According to r2SCAN+SOC, AgLaZnIn2 (I-4m2) has a formation energy of -0.42 eV/atom. According to PBEsol, orthorhombic MoTiN (Pmn2<sub>1</sub>) has a K<sub>0</sub> of 270 GPa. At the r2SCAN level, VRuF6 (R-3) shows an average volume per atom of 12.2 Å³ per atom. At the PET-MAD-S 1.6 (machine-learned potential) level, rhombohedral ordered GeS<sub>1.75</sub>Te<sub>0.25</sub> (R3m) shows an average volume per atom of 20.6 Å³ per atom. At the r2SCAN level, Cd2HgSnS4 (Pmm2) (on the lattice of Cd2HgZnS4) shows a calculated bandgap energy of 0.92 eV. According to HSE06, D022 TiAl3 (I4/mmm) has a calculated bandgap energy of 0.00 eV. As measured, TiAl3 (phase not stated) has a band gap of 0 eV (metallic, no gap). At the HISS+SOC level, rhombohedral Al<sub>7</sub>As<sub>2</sub>Sb<sub>5</sub> (R3m) shows a calculated E<sub>g</sub>^dir of 1.186 eV. At the r2SCAN level, monoclinic CdPb<sub>2</sub>S<sub>2</sub>Se (Cm) (+1% biaxial strain parallel to (001)) shows a longest Pb bond length in the first coordination shell of 3.371 Å and a strain perpendicular to the (001) plane of -1.074 %. According to r2SCAN, tetragonal Al<sub>3</sub>CuP<sub>2</sub>Se<sub>2</sub> (P-4m2) has a C13 of 61.69 GPa, a C33 of 113.9 GPa, a C44 of 46.36 GPa, a ν<sub>VRH</sub> of 0.292, a v<sub>L</sub> (polycrystal) of 6.042 km s⁻¹ and a transverse acoustic velocity v<sub>T</sub> in polycrystalline form of 3.275 km s⁻¹. According to HSE06, KS (P63/mmc) has a calculated bandgap energy of 2.74 eV. According to SCAN, rhombohedral Sc<sub>4</sub>Sr<sub>3</sub>O<sub>9</sub> (R-3m) (remark: doubtful: it includes the strain energy of another functional's geometry) has a formation energy of -3.58 eV/atom. According to r2SCAN, Ti6Al3C2N (Cm) has an average volume per atom of 13.6 Å³ per atom. At the r2SCAN level, In2GeTe (I-42d) (+0.8% biaxial strain in the (001) plane) shows an average volume per atom of 33.0 Å³ per atom. At the BEEF-vdW level, tetragonal InZrHf (P4/nmm) (-1.2% biaxial strain parallel to (110)) shows a near-Fermi-level density of states (DOS, window half-width ≈ 0.2 eV) of 0.896 states/eV per atom, a strain energy E<sub>s</sub> of 4.786 meV/atom and a half-trace of the in-plane stress tensor (compression negative) of -2.775 GPa. At the r2SCAN level, Mg2HfIn (C2/m) shows a near-Fermi-level density of states (DOS, window half-width ≈ 0.4 eV) of 0.403 states/eV per atom. According to r2SCAN, orthorhombic ordered Hf<sub>0.5</sub>Ti<sub>0.5</sub>Nb<sub>4</sub> (Cmmm) (+3% biaxial strain parallel to (010)) has an average volume per atom of 18.5 Å³ per atom. At the GFN1-xTB (tight binding) level, rhombohedral Si<sub>3</sub>C (R3m) (under 7.5 GPa) shows a near-Fermi-level density of states (DOS, window half-width ≈ 0.2 eV) of 0.155 states/eV per atom and an average electron speed at the Fermi level of 3.908 10⁵ m/s. At the r2SCAN level, cubic ordered Mg<sub>0.75</sub>Zn<sub>0.25</sub>O (P-43m) shows a lattice parameter along the a axis of 4.555 Å, a calculated density of 3.554 g/cc and an average distance from each atom to its closest neighbor of 1.970 Å. According to PET-MAD-S 1.6 (machine-learned potential), CaLaIr (P3m1) (on the lattice of SrLaIr) has a lowest q = 0 optical phonon frequency ν<sub>opt</sub> (minus sign if imaginary) of 82.88 1/cm. According to r2SCAN, Y2RuNiZn (Imm2) has a longest Zn bond length in the first coordination shell of 2.622 Å. At the PBEsol+DMFT level, orthorhombic AlAuTi (Cmcm) shows a long-time d-shell moment in the paramagnet (maximum over sites) of 0.435 Bohr magnetons, a largest instantaneous d-electron local moment of 1.712 Bohr magnetons and a quasiparticle mass enhancement factor m*/m<sub>b</sub> of 1.348. According to BLYP+SOC, orthorhombic CuCs<sub>2</sub>Fr<sub>2</sub>Br<sub>3</sub> (Cmmm) has an average volume per atom of 56.4 Å³ per atom. At the PBEsol level, tetragonal InTi<sub>2</sub>ScN (P4/mmm) shows a near-Fermi-level density of states (DOS, window half-width ≈ 0.4 eV) of 0.822 states/eV per atom. According to PBEsol, hexagonal Sn<sub>3</sub>Ir<sub>2</sub>Sc<sub>3</sub> (P-62m) has a K<sub>0</sub> of 116 GPa. At the LDA level, CoAgGaSe2S (P1) (remark: not the ground state) shows a magnetization M of 0.46 μB per atom. According to r2SCAN, cubic AlAuZr (F-43m) (ε<sub>biax</sub> = +2% in the (001) plane, all other strains zero) has a calculated E<sub>g</sub>^dir of 0.666 eV. At the PET-OMat-S (machine-learned potential) level, tetragonal AuAgBeSiS<sub>4</sub> (I-4) shows a maximum zone-centre phonon frequency ω<sub>max</sub> of the modelled cell of 495.8 1/cm. According to MACE-MPA-0 (machine-learned potential), Na$_2$S$_2$ScSe$_2$Y (P2/m) has a K<sub>0</sub> of 41 GPa. According to PET-OMat-S (machine-learned potential), orthorhombic cadmium diphosphide (+1.2% biaxial strain parallel to (001)) has an average volume per atom of 24.3 Å³ per atom. As measured, unstrained CdP2 (Pna21) has a volume of 23.07 Å³/atom (diffraction). At the r2SCAN level, Mo2SnS2Se4 (P3m1) (remark: doubtful: it includes the strain energy of another functional's geometry) shows a formation energy of -0.52 eV/atom. According to PBEsol, NiAs-type SnIr (under 6 GPa) has a near-Fermi-level density of states (DOS, window half-width ≈ 0.2 eV) of 0.369 states/eV per atom and an average electron speed at the Fermi level of 8.192 10⁵ m/s. At the PBEsol level, tetragonal Rh<sub>2</sub>NiTi<sub>3</sub> (P4/mmm) shows a formation energy of -0.62 eV/atom.